Computed values

Calculations on body-centered cubic Au(001) surface (8.3 Å thick film) with PW91 yield a work function of 4.96 eV. Experimentally, Au (fcc, Fm-3m) has a work function of 5.47 eV (single crystal, (001) face).

Calculations on the (10-10) surface of wurtzite CdTe (space group P63mc) (16.1 Å film) with SevenNet-0 (machine-learned potential) yield a surface energy of 0.16 J/m2.

With PBE+D3, we obtain for CdI2-type I2Mg (space group P-3m1) a theoretical band gap of 3.52 eV.

Calculations on the (100) surface of PtNi2Al3 (space group Cmmm) (6.2 Å film) with DFT-PBEsol yield a surface energy of 1.60 J/m2.

Calculations on neutral antisite gold on the thorium sublattice in Al2Au2Th (space group P4/nmm) (30-atom simulation cell) with DFT-r2SCAN yield a mean outward shift of the defect site's first shell of neighbours of 0.015 Å and a largest shift of a host atom of 0.122 Å.

Calculations on a neutral vacancy on the selenium sublattice in a sheet of GaSe (32-atom simulation cell) with DFT-r2SCAN (remark: doubtful) yield an ionization energy of 5.68 eV.

Calculations on a neutral vacancy on the arsenic sublattice in AsAuCa2 (space group Immm) (biaxial ε_∥ = -3%, (110) plane in the ordered lattice's basis, cell size 32 atoms) with DFT-PBEsol yield a mean outward shift of the defect site's first shell of neighbours of -0.035 Å and a largest shift of a host atom of 0.131 Å.

With revPBE, we obtain for tetragonal BCr(110) surface (6.1 Å thick film) (remark: doubtful) a work function of 4.86 eV. In experiments on BCr (Cmcm), the work function is 3.03 eV (298 K).

With DFT-PBE, we obtain for alpha-Sn(111) surface (11.3-Å-thick slab passivated with hydrogen) a density of states within about 0.2 eV of the Fermi level of 0.028 states/eV per atom and a surface energy relative to the bulk and H2 molecules of 0.393 J/m².

Calculations on the (010) surface of SiO2 (space group Pna21) (14.1 Å film) with DFT-PBEsol yield a theoretical smallest direct gap of 3.803 eV. Experiment gives bulk SiO2 (P42/mnm) an optical gap of 8.75 eV (single crystal, 290 K, optical absorption threshold).

With revPBE, we obtain for a 2D sheet of MoTe4W a work function of 4.30 eV.

With DFT-HSE06, we obtain for a 2D sheet of S4SeTe3Zr4 an ionization energy of 5.19 eV.

With DFT-PBEsol, we obtain for the (0001) surface of TiGe (space group P63/mmc) (12.7 Å film) a work function of 4.59 eV.

With DFT-r2SCAN, we obtain for a thin film exposing the (100) face of CoRh (t_film ≈ 8 Å, surface ∥ parent {0001}_hex, Ru replacing the outermost Co) (remark: doubtful) a work function of 5.25 eV.

Calculations on a neutral vacancy on the carbon sublattice (next to 2 Si and 2 Ta) in C3SiTaTi (space group Imm2) (30-atom simulation cell) with DFT-PBE yield a mean outward shift of the defect site's first shell of neighbours of -0.032 Å and a largest shift of a host atom of 0.168 Å.

With DFT-PBEsol, we obtain for GdGaO3 (space group C2/m) a shear modulus (Hill average) of 53.68 GPa, a Young's modulus (Hill average) of 143.3 GPa, a largest spin moment on one atom of 6.786 μB, a Poisson's ratio (Hill average) of 0.334, a longitudinal speed of sound in a polycrystal of 5.659 km/s and a transverse speed of sound in a polycrystal of 2.823 km/s.